TcI$_{3}$Br in P2$_{1}$/m, monoclinic by r2SCAN+rVV10 -> computed least direct gap 0.54 eV, computed band gap with spin-orbit coupling 0.41 eV
TlCaI$_{3}$ in Cmcm, orthorhombic by HSE06 hybrid DFT -> computed least direct gap 4.23 eV, computed band gap with spin-orbit coupling 3.68 eV, computed least direct gap with spin-orbit coupling 3.78 eV
Pu$_{2}$Cl$_{5}$ in C2/c, monoclinic by HSE06 hybrid DFT -> computed least direct gap 0.45 eV
C$_{8}$H$_{16}$Au$_{2}$N$_{8}$Pt in P$\bar{1}$, triclinic by HSE06 hybrid DFT -> computed least direct gap 2.76 eV, computed band gap with spin-orbit coupling 2.53 eV, computed least direct gap with spin-orbit coupling 2.56 eV
Na$_{6}$PoO$_{6}$ in R$\bar{3}$, rhombohedral by HSE06 hybrid DFT -> computed least direct gap 2.91 eV, computed band gap with spin-orbit coupling 2.82 eV, computed least direct gap with spin-orbit coupling 2.93 eV
FrAsH in C2/m by HSE06 hybrid DFT -> computed least direct gap 1.36 eV, computed band gap with spin-orbit coupling 1.04 eV, computed least direct gap with spin-orbit coupling 1.37 eV
Cs3CuHf2Te10 in P-1 by r2SCAN+rVV10 -> computed least direct gap 1.39 eV, computed band gap with spin-orbit coupling 1.28 eV
AgVO2F2 in P21/m by r2SCAN meta-GGA -> computed least direct gap 1.40 eV
FePSe in P2$_{1}$/c, monoclinic by HSE06 hybrid DFT -> computed least direct gap 2.16 eV, computed band gap with spin-orbit coupling 2.08 eV
Al$_{3}$RhS$_{6}$ in R$\bar{3}$, rhombohedral by HSE06 hybrid DFT -> computed least direct gap 2.19 eV, computed band gap with spin-orbit coupling 1.95 eV
SrGeOSe2 in P212121 by HSE06 hybrid DFT -> computed least direct gap 3.44 eV, computed band gap with spin-orbit coupling 3.39 eV; vs experiment: band gap = 3.16 eV (UV-vis diffuse reflectance), band gap = 3.16 eV (orthorhombic)
TlBe2NpCl8 in R-3 by r2SCAN+rVV10 -> computed least direct gap 1.92 eV, computed band gap with spin-orbit coupling 1.86 eV